hexagonal ZnTe (P6_3mc); DFT-LDA (remark: without LO-TO splitting); highest zone-center phonon frequency: 195 cm⁻¹ [measured: ZnTe (zinc blende, F-43m): highest zone-centre phonon 177 cm⁻¹ (single crystal, 300 K, off-resonance Raman)]
BaPb2Bi2 (P-3m1); GGA-PBE (remark: without LO-TO splitting); highest zone-center phonon frequency: 83 cm⁻¹